First-principles data

cristobalite-type BPO4 (I-4) | HSE03 | calculated electronic band gap 9.25 eV
NbPO5 (P4/nmm), -0.8% biaxial strain in the (100) plane | MS1 | calculated electronic band gap 3.77 eV
In3Ga5Se5S3 (P3m1), at 2 GPa | rVV10 | calculated electronic band gap 0.35 eV
WRh2Cu (I4/mmm) | DFT-LDA | calculated electronic band gap 0.00 eV
C2LiO2 (C2/m, monoclinic) | HSE06 hybrid DFT | calculated electronic band gap 3.73 eV
Cu6MoS4Se4Sn (Imm2, orthorhombic) | DFT (PBEsol) | calculated electronic band gap 0.16 eV
AlSSi (R-3m, rhombohedral), at 4 GPa | PBE0 | calculated electronic band gap 1.96 eV
Ag5Ba2LaSSe5 (Cm, monoclinic) | r2SCAN meta-GGA | calculated electronic band gap 1.52 eV
Pb3S4Zn (P4/mmm, tetragonal), on the lattice of Pb3SnS4 | HISS | calculated electronic band gap 1.13 eV
IrLaNi (Imma, orthorhombic) | BLYP | calculated electronic band gap 0.00 eV
rhombohedral KNbO3 (R3m) | PBE0@PBE | calculated electronic band gap 4.83 eV
GeHf3Sn2 (P3m1, trigonal) | optB88-vdW | calculated electronic band gap 0.00 eV
MoNbSi3Ti3 (P4mm, tetragonal), on the lattice of Ti3NbMoAl3 | HSE12s | calculated electronic band gap 0.00 eV
SrAl2O4 (C2), +1.5% biaxial strain in the (010) plane, other dimensions held | DD-r2SCANH | calculated electronic band gap 7.78 eV [lab value: unstrained SrAl2O4 (P21): optical gap 6.5 eV (onset of fundamental absorption in VUV spectra)]
CaO6PbTi2 (P4mm, tetragonal) | HSE06 hybrid DFT (remark: doubtful: it relaxed to a cell whose proportions differ from the given one's by over 8%) | calculated electronic band gap 3.37 eV
AsRb2SbZn2 (P-6m2, hexagonal), on the lattice of K2Zn2AsSb | PBE0 | calculated electronic band gap 1.15 eV